Simulation summary

Compound	Space group	Case	measured	Functional	Result
LiSbCl2I2	P3m1	at 3 GPa	-	PBE+D3(BJ)	lattice constant a 4.514 Å; lattice constant c 8.896 Å; density 4.795 g/cm³; mean distance to the nearest neighbour 2.828 Å; mean distance from the Li site to its 3 nearest neighbours 2.609 Å
tantalum tungsten molybdenum carbide TaW2Mo2C5	P3m1	-	-	r2SCAN	lattice constant a 2.934 Å; lattice constant c 28.40 Å; density 12.56 g/cm³; mean distance to the nearest neighbour 2.194 Å; shortest distance from Ta to its first shell of neighbours 2.262 Å; longest distance from Ta to its first shell of neighbours 2.264 Å
tantalum niobium tungsten carbide TaNb2W3C5	Cm	+2% (010) biaxial strain	-	r2SCAN	lattice constant a 5.527 Å; lattice constant b 9.280 Å; lattice constant c 5.476 Å; density 12.33 g/cm³; mean distance to the nearest neighbour 2.119 Å; shortest distance from C to its first shell of neighbours 2.066 Å
bismuth oxyselenide	I4/mmm	-	a = 3.891, c = 12.213 Å (diffraction)	LDA	lattice constant a 3.847 Å; lattice constant c 12.04 Å; density 9.855 g/cm³; mean distance to the nearest neighbour 2.487 Å
ordered CoW0.5Mo0.5O4	P2	uniaxial strain ∥ [100]: -1.2%	-	PBE	lattice constant a 4.592 Å; lattice constant b 5.745 Å; lattice constant c 4.968 Å; density 6.660 g/cm³; mean distance to the nearest neighbour 1.891 Å; shortest distance from Mo to its first shell of neighbours 1.802 Å
SnSi5C6	Cm	-	-	PBE	lattice constant a 5.502 Å; lattice constant b 9.538 Å; lattice constant c 5.497 Å; density 4.043 g/cm³; mean distance to the nearest neighbour 1.911 Å; β of the conventional cell 109.4 °
tungsten ruthenium oxide WRu3O8	C2/m	-1.5% (010) biaxial strain	-	PBEsol	lattice constant a 9.338 Å; lattice constant b 5.794 Å; lattice constant c 4.667 Å; density 8.089 g/cm³; mean distance to the nearest neighbour 1.937 Å; shortest distance from O to its first shell of neighbours 1.926 Å
orthorhombic silicon diselenide	-	-	a = 5.998 Å (structure determination, on the paper's own axes), density 3.65 g/cm³	rev-vdW-DF2	lattice constant a 5.974 Å; lattice constant b 9.422 Å; lattice constant c 5.897 Å; density 3.723 g/cm³; mean distance to the nearest neighbour 2.307 Å; shortest distance from Si to another atom 2.307 Å
zirconium niobium tantalum silicide ZrNb2TaSi8	C222	+3.6% (001) biaxial strain	-	r2SCAN	lattice constant a 5.037 Å; lattice constant b 9.034 Å; lattice constant c 8.354 Å; density 5.964 g/cm³; mean distance to the nearest neighbour 2.610 Å; shortest distance from Zr to its first shell of neighbours 2.710 Å
Ru2Co2NiSi10	Cm	+3% biaxial strain in the (001) plane	-	PBEsol	lattice constant a 12.15 Å; lattice constant b 5.968 Å; lattice constant c 8.246 Å; density 5.321 g/cm³; mean distance to the nearest neighbour 2.338 Å; shortest distance from Co to its first shell of neighbours 2.317 Å
NbPI	P-6m2	+1% (0001) biaxial strain	-	PBE+D3(BJ)	lattice constant a 3.582 Å; lattice constant c 11.73 Å; density 6.391 g/cm³; mean distance to the nearest neighbour 2.657 Å; shortest distance from Nb to its first shell of neighbours 2.492 Å; longest distance from Nb to its first shell of neighbours 2.821 Å
ordered W0.5Mo0.5Se1.5Te0.5	P3m1	-1% (0001) biaxial strain	-	PBE+D3(BJ)	lattice constant a 3.294 Å; lattice constant c 26.06 Å; density 8.734 g/cm³; mean distance to the nearest neighbour 2.558 Å; shortest distance from Te to its first shell of neighbours 2.692 Å; longest distance from Te to its first shell of neighbours 2.701 Å
mawbyite (H2PbFe2As2O10)	-	-3% (100) biaxial strain	H2PbFe2As2O10 (C2/m): a = 9.066, b = 6.286, c = 7.564 Å (X-ray structure refinement, on the paper's own axes); unstrained H2PbFe2As2O10 (carminite, Cccm): density 5.22 g/cm³ (natural mineral, minor P and S)	PBE	lattice constant a 9.491 Å; lattice constant b 6.068 Å; lattice constant c 7.496 Å; density 5.308 g/cm³; mean distance to the nearest neighbour 1.612 Å; shortest distance from As to its first shell of neighbours 1.688 Å
ordered AlP0.25As0.375Sb0.375	P3m1	uniaxial strain ∥ [0001]: -2.4%	-	r2SCAN	lattice constant a 4.118 Å; lattice constant c 26.42 Å; density 3.714 g/cm³; mean distance to the nearest neighbour 2.460 Å; shortest distance from Al to its first shell of neighbours 2.351 Å; longest distance from Al to its first shell of neighbours 2.633 Å
tetragonal dimolybdenum nitride	-	+1.5% (001) biaxial strain	unstrained Mo2N (tetragonal, I41/amd): a = 4.2, c = 8.01 Å; unstrained Mo2N (β, tetragonal, I41/amd): density 9.3 g/cm³	PBEsol	lattice constant a 4.279 Å; lattice constant c 7.827 Å; density 9.544 g/cm³; mean distance to the nearest neighbour 2.061 Å; shortest distance from N to its first shell of neighbours 2.061 Å; longest distance from N to its first shell of neighbours 2.142 Å
iridium tungsten oxide IrWO5	Amm2	-	-	PBEsol	lattice constant a 3.754 Å; lattice constant b 3.911 Å; lattice constant c 12.31 Å; density 8.382 g/cm³; mean distance to the nearest neighbour 1.885 Å
Nb2W2Se5Te3	P3m1	-	-	rev-vdW-DF2	lattice constant a 3.468 Å; lattice constant c 26.68 Å; density 7.954 g/cm³; mean distance to the nearest neighbour 2.628 Å
Cs2NaFeF6	Fm-3m	-	a = 8.739 Å (diffraction)	LDA	lattice constant a 8.481 Å; density 4.995 g/cm³; mean distance to the nearest neighbour 2.188 Å
TiIrSi2	P21/m	+1.5% uniaxial strain along [001]	-	PBEsol	lattice constant a 4.628 Å; lattice constant b 3.967 Å; lattice constant c 6.197 Å; density 8.774 g/cm³; mean distance to the nearest neighbour 2.427 Å; shortest distance from Ti to its first shell of neighbours 2.433 Å
KH3F4	R-3c	uniaxial strain ∥ [1-100]: +3%	unstrained KH3F4 (R-3c): a = 7.458, c = 11.818 Å (crystal structure determination)	PBE	lattice constant a 7.599 Å; lattice constant c 12.64 Å; density 1.897 g/cm³; mean distance to the nearest neighbour 1.268 Å; shortest distance from K to its first shell of neighbours 2.738 Å; longest distance from K to its first shell of neighbours 2.788 Å
BiSbSeTe2	C2/m	+1.5% (100) biaxial strain	-	PBE+D3(BJ)	lattice constant a 19.45 Å; lattice constant b 4.305 Å; lattice constant c 7.466 Å; density 7.124 g/cm³; mean distance to the nearest neighbour 3.006 Å; shortest distance from Te to its first shell of neighbours 2.976 Å
ordered Mo0.5W0.5Te2	C2/m	uniaxial strain ∥ [010]: -1.5%	-	rVV10	lattice constant a 29.24 Å; lattice constant b 3.544 Å; lattice constant c 6.254 Å; density 8.290 g/cm³; mean distance to the nearest neighbour 2.759 Å; shortest distance from Mo to its first shell of neighbours 2.757 Å
ordered Ge0.25Si0.75	P3m1	at 1.5 GPa	-	r2SCAN	lattice constant a 3.846 Å; lattice constant c 25.45 Å; density 3.196 g/cm³; mean distance to the nearest neighbour 2.360 Å; mean distance from the Ge site to its 4 nearest neighbours 2.384 Å
gallium tin oxide Ga4SnO8	C2/m	+1.5% (100) biaxial strain	-	PBE	lattice constant a 12.21 Å; lattice constant b 3.185 Å; lattice constant c 9.872 Å; density 5.491 g/cm³; mean distance to the nearest neighbour 1.924 Å; shortest distance from O to its first shell of neighbours 1.867 Å